formula; symmetry; lab value; functional; V/N [Å^3/atom]
Sr-åkermanite (Sr2MgSi2O7); P-421m; volume 13.81 Å³/atom (293 K, diffraction); vdW-DF2; 14.6
Ba3V4O13; C2/c; volume 16.68 Å³/atom (diffraction); r²SCAN+D4; 16.7
orthorhombic SiP; Cmc21; volume 20.64 Å³/atom (293 K, diffraction); HSE06; 23.2
chalcopyrite AgGaSe2; I-42d; volume 24.42 Å³/atom (diffraction); r²SCAN+D4; 24.5
CsCl-type FeAl; -; volume 12.32 Å³/atom (diffraction); PBEsol; 11.5
Cd1 Er2 S4; Fd-3m; volume 24.42 Å³/atom (diffraction); rev-vdW-DF2; 24.6
Cd1 Na2 S4 Sn1; C2; -; PBE+D3; 25.8
Al1 Ca1 F6 Li1; P-31c; volume 11.63 Å³/atom (diffraction); vdW-DF2; 12.2
B2 ScRu; Pm-3m; volume 16.43 Å³/atom (diffraction); PBE; 16.6
Cl4 W1; C2/m; -; PBE0; 28.7
Ba6Ge25 clathrate; -; -; HSE06+D3; 23.9
trigonal Mg3Bi2; -; -; HSEsol; 27.2
As1 K1 Se2; Cc; As1 K1 Se2 (P1): volume 30.79 Å³/atom (diffraction); rev-vdW-DF2; 30.5
alpha-quartz-type GaAsO4; P3121; volume 13.61 Å³/atom (173 K, diffraction); r2SCAN; 13.8
TiBr4; Pa-3; volume 35.67 Å³/atom (diffraction); HSEsol; 38.0
Ga2SnGeS6; Fdd2; volume 23.79 Å³/atom (298 K, diffraction); PBE0; 24.7